DFT results

1. Ge2N2O (Cmc21), Br substituting for O, 25% Br: r2SCAN lattice constant a 9.956 Å, lattice constant b 5.837 Å, lattice constant c 5.136 Å, mean distance from the doped site to its 2 nearest neighbours 2.477 Å, change in volume per atom 8.123 %
2. Ti3NbAl2N2 (P3m1, #156): r2SCAN lattice constant a 2.988 Å, lattice constant c 13.77 Å
3. In3Al3As4Sb2 (P2, #3), cadmium-for-indium substitution (next to 2 As and 2 Sb), 1 in every 6 substituted: r2SCAN lattice constant a 5.993 Å, lattice constant b 5.989 Å, lattice constant c 9.657 Å, mean distance from the doped site to its 4 nearest neighbours 2.723 Å, change in volume per atom -0.405 %
4. Ga4Al2PSb5 (P3m1, #156), germanium-for-gallium substitution (site 4 of 4), 1 in every 12 substituted: r2SCAN lattice constant a 4.265 Å, lattice constant c 21.02 Å, mean distance from the doped site to its 4 nearest neighbours 2.617 Å, change in volume per atom 0.390 %
5. YRh3P (I4mm, #107): r2SCAN lattice constant a 3.962 Å, lattice constant c 10.40 Å, density 8.714 g/cm³, mean distance to the nearest neighbour 2.382 Å, shortest distance between two atoms 2.194 Å
6. Sc2MnS4 (I41/amd, #141), yttrium-for-scandium substitution, 1 in every 8 substituted: PBEsol (remark: not the ground state) lattice constant a 7.438 Å, lattice constant c 10.50 Å, mean distance from the doped site to its 6 nearest neighbours 2.684 Å, change in volume per atom 1.654 %
7. B-vanadium pentoxide (C2/c, #15), iridium-for-vanadium substitution, 1 in every 8 substituted: HSE06 lattice constant a 12.07 Å, lattice constant b 4.655 Å, lattice constant c 5.302 Å, mean distance from the doped site to its 3 nearest neighbours 1.901 Å, change in volume per atom 1.813 %
8. LaY5Al4 (P4/mmm, #123): r2SCAN lattice constant a 3.586 Å, lattice constant c 20.16 Å, density 4.429 g/cm³, mean distance to the nearest neighbour 3.161 Å, shortest distance between two atoms 3.109 Å
9. PuIr2 (Fd-3m, #227), hafnium-for-plutonium substitution, 1 in every 8 substituted: PBEsol lattice constant a 7.459 Å, mean distance from the doped site to its 16 nearest neighbours 3.109 Å, change in volume per atom -0.755 %
10. w-BN (P63mc), Cl substituting for N, 2.78% Cl: r2SCAN (remark: doubtful: the cell's symmetry or starting geometry may have kept it from a lower structure) lattice constant a 2.562 Å, lattice constant c 4.248 Å, mean distance from the doped site to its 4 nearest neighbours 1.852 Å, change in volume per atom 2.369 %
11. LaPdMnGe2 (I-4m2, #119): PBEsol lattice constant a 4.239 Å, lattice constant c 10.40 Å, density 7.917 g/cm³, mean distance to the nearest neighbour 2.654 Å, shortest distance between two atoms 2.504 Å
12. PdPtNi2Ge2 (P4mm, #99), gallium-for-germanium substitution (next to 4 Ni, 1 Pd and 4 Pt), 1 in every 8 substituted: r2SCAN lattice constant a 3.611 Å, lattice constant c 6.208 Å, mean distance from the doped site to its 9 nearest neighbours 2.510 Å, change in volume per atom -0.264 %
13. MgLa2NbO6 (R-3, #148): r2SCAN lattice constant a 5.753 Å, lattice constant c 13.30 Å, density 6.415 g/cm³, mean distance to the nearest neighbour 2.114 Å, shortest distance between two atoms 2.034 Å
14. HgTeCl (P-1): r²SCAN+D3(BJ) lattice constant a 4.601 Å, lattice constant b 6.218 Å, lattice constant c 7.101 Å, density 6.429 g/cm³, mean distance to the nearest neighbour 2.616 Å, mean spacing of the layers 5.749 Å
15. anti-CdI2-type dititanium oxide (P-3m1, #164), silver-for-titanium substitution, 1 in every 18 substituted: r2SCAN lattice constant a 2.962 Å, lattice constant c 4.869 Å, mean distance from the doped site to its 3 nearest neighbours 2.506 Å, change in volume per atom 1.331 %
16. Pt2NiCu5 (P-4m2, #115), manganese-for-copper substitution (site 3 of 6), 10% Mn doping: r2SCAN lattice constant a 3.698 Å, lattice constant c 14.72 Å, mean distance from the doped site to its 12 nearest neighbours 2.642 Å, change in volume per atom 1.741 %
17. Pt5Al3 (Pbam, #55), gold-for-platinum substitution (next to 5 Al and 7 Pt), 1 in every 20 substituted: r2SCAN lattice constant a 5.433 Å, lattice constant b 10.81 Å, lattice constant c 3.980 Å, mean distance from the doped site to its 12 nearest neighbours 2.794 Å, change in volume per atom 0.602 %
18. Yb5Ag3 (Fmmm, #69), calcium-for-ytterbium substitution (9-fold site), 1 in every 20 substituted: PBEsol lattice constant a 10.87 Å, lattice constant b 10.87 Å, lattice constant c 14.21 Å, mean distance from the doped site to its 9 nearest neighbours 3.341 Å, change in volume per atom 0.448 %
19. stibnite antimony trisulfide (Pnma, #62), silicon-for-antimony substitution (3-fold site), 1 in every 16 substituted: r²SCAN+D3(BJ) lattice constant a 11.46 Å, lattice constant b 3.821 Å, lattice constant c 11.20 Å, mean distance from the doped site to its 3 nearest neighbours 2.158 Å, change in volume per atom -0.245 %
20. θ-manganese mononitride: r2SCAN lattice constant a 2.973 Å, lattice constant c 4.165 Å; vs experiment: a = 2.994, c = 4.175 Å (synchrotron powder X-ray diffraction)
21. ordered CdSe0.75Te0.25 (Pc, #7), antimony-for-selenium substitution (site 1 of 3), 1 in every 12 substituted: r2SCAN lattice constant a 8.506 Å, lattice constant b 7.699 Å, lattice constant c 8.485 Å, mean distance from the doped site to its 4 nearest neighbours 2.770 Å, change in volume per atom 1.137 %
22. hexagonal dichromium nitride, boron-for-nitrogen substitution (site 1 of 2), 16.7% B doping: PBEsol lattice constant a 4.765 Å, lattice constant c 4.344 Å, mean distance from the doped site to its 6 nearest neighbours 1.963 Å, change in volume per atom 1.644 %
23. ordered Mg0.4Zn0.6O (Cm, #8), aluminum-for-zinc substitution (site 1 of 2), 1 in every 9 substituted: r2SCAN lattice constant a 5.568 Å, lattice constant b 16.15 Å, lattice constant c 3.233 Å, mean distance from the doped site to its 4 nearest neighbours 1.796 Å, change in volume per atom 0.117 %
24. ordered Hf0.8Zr0.2S2 (P-3m1, #164), lutetium-for-hafnium substitution (site 1 of 2), 1 in every 12 substituted: r²SCAN+D3(BJ) lattice constant a 3.651 Å, lattice constant c 29.06 Å, mean distance from the doped site to its 6 nearest neighbours 2.627 Å, change in volume per atom -0.250 %